| compound | space group | system | functional | remark | result | experimental value |
|---|---|---|---|---|---|---|
| RbK4CuO2Se | P4/mmm | - | GGA-PBEsol | - | bulk modulus 26 GPa | - |
| tetragonal Au$_2$GeHgTe$_4$ | I-42m | - | GGA-PBEsol | - | volume 31.0 Å³/atom | - |
| B1 MgSe | - | -3% uniaxial strain along [111] | HSE | - | computed smallest direct gap 3.453 eV; energy relative to the unstrained cell 6.657 meV/atom; uniaxial stress, positive in tension -3.430 GPa | unstrained MgSe (zinc blende, F-43m): band gap = 4.05 eV (300 K) |
| orthorhombic RuW$_5$ | Cmmm | - | r²SCAN | - | computed band gap 0.00 eV | - |
| trigonal Cd$_3$PbSTe$_3$ | P3m1 | - | BEEF-vdW | without LO-TO splitting | top optical phonon 230 cm-1 | - |
| CaPtGe | Imm2 | at 1.5 GPa | r²SCAN | - | computed band gap 0.00 eV | - |
| orthorhombic InScSe$_3$Zn | Cmcm | +2% biaxial strain in the (010) plane | HSE | - | computed smallest direct gap 2.022 eV; energy relative to the unstrained cell 5.146 meV/atom; mean in-plane stress, positive in tension 1.590 GPa | - |
| tetragonal Br$_5$ClCs$_2$Ru | I4mm | - | HSE | doubtful | computed band gap 1.61 eV | - |
| orthorhombic Mg$_2$S$_2$Te$_3$Zn$_3$ | Imm2 | - | DD-r2SCANH | - | computed band gap 2.37 eV | - |
| tetragonal AsTiV | P4/nmm | - | SOGGA | - | volume 15.2 Å³/atom | - |
| Cs2YSbTe4 | P2/m | - | revPBE0 | - | computed band gap 2.31 eV | - |
| tetragonal GeIr$_6$Si | I-42m | - | PET-MAD-S 1.6 (machine-learned potential) | - | transverse speed of sound in a polycrystal 2.163 km/s; elastic Debye temperature 300.7 K | - |
| tetragonal Rb$_2$SnSrTe$_4$ | I-42m | - | LDA (VWN) | - | computed band gap 1.13 eV | - |
| trigonal Ge$_2$SSe$_2$Te | P3m1 | on the lattice of Zr2SSe2Te | HISS+SOC | - | density of states within about 0.2 eV of the Fermi level 0.240 states/eV per atom | - |
| orthorhombic PdV | Pmma | +1.5% uniaxial strain along [100] | MEAM (force field) | - | energy relative to the unstrained cell 2.162 meV/atom; uniaxial stress, positive in tension 3.210 GPa | - |
| tetragonal Al$_6$As$_3$PSb$_2$ | P-4m2 | - | r²SCAN | - | density 3.733 g/cm³; mean distance to the nearest neighbour 2.490 Å; lattice constant a 4.107 Å; lattice constant c 17.43 Å; mean distance from the Al site to its 4 nearest neighbours 2.518 Å | - |
| Mg2Zn2S3Te | P3m1 | at 6 GPa | SCAN+rVV10 | - | volume 21.2 Å³/atom | - |
| TiPt8 | I4/mmm | - | r²SCAN | - | lowest optical phonon at the zone centre (negative if imaginary) 90.80 cm⁻¹ | - |
| rhombohedral Br$_6$Na$_2$PbSr | R3 | on the lattice of Na2SrPbCl6 | r²SCAN | - | lowest optical phonon at the zone centre (negative if imaginary) 41.88 cm⁻¹; mean electronic relative permittivity 3.549; long-wavelength refractive index (mean over directions) 1.884; birefringence (extraordinary less ordinary index) -0.033 | - |
| hexagonal AsBaSi | P-6m2 | - | r²SCAN | - | volume 27.8 Å³/atom | - |
| tetragonal GeLi$_2$SiSr$_2$ | P4mm | - | LDA | - | energy of formation -0.46 eV/atom | - |
| cubic Nb$_3$Pd | Pm-3n | - | GGA-PBEsol | - | volume 16.9 Å³/atom | - |
| trigonal Cd$_5$Se$_2$Te$_4$Zn | P3m1 | - | PET-OMat-S (machine-learned potential) | - | shear modulus (Hill average) 14.77 GPa; Young's modulus (Hill average) 39.25 GPa; elastic constant C11 58.43 GPa; elastic constant C12 30.52 GPa; elastic constant C13 24.25 GPa; elastic constant C33 68.43 GPa | - |
| tetragonal InNi$_2$Pt$_2$Sc$_2$Zn | P-4m2 | - | GGA-PBEsol | doubtful: the cell and its end members may not have kept one structure | energy of mixing from ScPtNiZn and ScPtNiIn in the I-4m2 structure 22.50 meV/atom | - |
| CsK4CuO2Se | P4/mmm | - | r²SCAN | doubtful | hole mass (harmonic mean over directions) 3.726 m_e | - |
| tetragonal FNdO | P4/nmm | - | r²SCAN | - | volume 13.1 Å³/atom | FNdO (R-3m): volume = 14.74 Å³/atom (diffraction) |
| tetragonal CdF$_4$Rb$_2$ | I4/mmm | - | PET-MAD-S 1.6 (machine-learned potential) | - | volume 19.2 Å³/atom | - |
| monoclinic Cr$_2$SSe$_3$ | Cm | - | r2SCAN+rVV10 | doubtful: it relaxed to a cell whose proportions differ from the given one's by over 8% | volume 19.7 Å³/atom | - |
| Mg2CdCuS4 | R3m | - | LDA | - | volume 16.9 Å³/atom | - |
| monoclinic AlAs$_3$In$_3$Sb | Pm | - | r²SCAN | doubtful: the gap is so narrow that the bands may be inverted | hole mass (harmonic mean over directions) 0.072 m_e | - |
| orthorhombic C$_2$Ge$_3$Si$_3$ | Pmm2 | - | HSE12s | - | computed band gap 0.30 eV | - |
| NTi | - | +1% biaxial strain in the (111) plane | LAK | - | volume 9.9 Å³/atom | unstrained NTi (Fm-3m): volume = 9.49 Å³/atom (diffraction) |